[PBE+D3(BJ)] InGaPSb (P3m1): cell volume per atom = 27.6 Å³ per atom
[TASK] In2GaP3 (I-4m2): electron band mass = 0.15 m0
[PBEsol] SrBaNb2O6 (P4/mmm): formation energy = -2.94 eV atom⁻¹
[LDA] 2H-gallium(III) phosphide, -1.5% biaxial strain in the (0001) plane: cell volume per atom = 19.6 Å³ per atom; vs lab value: unstrained GaP (F-43m): volume = 20.24 Å³/atom (diffraction)
[PBE] TiN (titanium mononitride): cell volume per atom = 9.6 Å³ per atom; vs lab value: volume = 9.51 Å³/atom (diffraction)
[HSE03] Ti2N2O (Cmc21), -1% uniaxial strain along [100]: computed lowest direct bandgap = 3.089 eV
[PBE] Sr2ZrHfO6 (P4/mmm), on the lattice of Sr2ZrTiO6: computed energy band gap = 3.55 eV
[PBEsol] MnTe (manganese(II) telluride) (Fm-3m), +1% biaxial strain in the (111) plane (remark: not the ground state): a-axis length = 5.610 angstrom, D_calc = 6.869 g/cm^3, ⟨d_NN⟩ = 2.805 angstrom, shortest Te–neighbor distance in the first coordination shell = 2.805 angstrom, largest Te–ligand distance in the first coordination shell = 2.805 angstrom, ε_zz (z normal to the (111) plane) = -0.950 %; vs lab value: unstrained MnTe (hexagonal, P63/mmc): density = 6 g/cm³ (298 K)
[PET-OMat-S (machine-learned potential)] BaLaFe2O6 (R32) (remark: without LO-TO splitting): top zone-centre optical mode = 592 1/cm
[PBE] Mo (Im-3m): average DOS within approximately ±0.2 eV of the Fermi level = 0.635 states/eV per atom, Fermi velocity averaged over the Fermi surface = 7.903 10⁵ m/s, shear modulus (VRH average) = 118.2 GPa, Young's modulus E in the Hill approximation = 307.9 GPa, elastic stiffness constant C11 = 462.1 GPa, elastic stiffness constant C12 = 158.6 GPa; vs lab value: shear modulus = 117 GPa (297 K), Young's modulus = 320 GPa (bcc), C11 = 460 GPa (bcc, single crystal, 298 K), C12 = 176 GPa (bcc, single crystal, 298 K)
[PBEsol] Cs3MoF6 (Fm-3m), at 15 GPa: cell volume per atom = 17.5 Å³ per atom
[PBEsol] Ru3Ir (Pmm2): average DOS within approximately ±0.2 eV of the Fermi level = 0.814 states/eV per atom
[PBE] HfTa4N5 (I4/mmm), at 3 GPa (remark: doubtful): unit-cell edge length c = 22.54 angstrom
[PBE+D3(BJ)] InAlPSb (P3m1), on the lattice of InAlAsSb: elastic stiffness constant C44 = 22.94 GPa, ν_VRH = 0.237, polycrystalline P-wave velocity = 4.418 km/s, isotropic aggregate V_S = 2.592 km/s, Debye characteristic temperature from elastic data = 278.6 K
[PBE] Ge11Sn3 (Cm) (remark: doubtful: it includes the strain energy of another functional's geometry): formation energy = 0.04 eV atom⁻¹
[GFN1-xTB (tight binding)] GeSi5N8 (Pm), +1.6% biaxial strain in the (010) plane: hole conductivity effective mass (directional harmonic mean) = 1.940 m0, E_strain = 6.980 meV atom⁻¹, direction-averaged in-plane stress σ_ip (positive for tension) = 5.926 GPa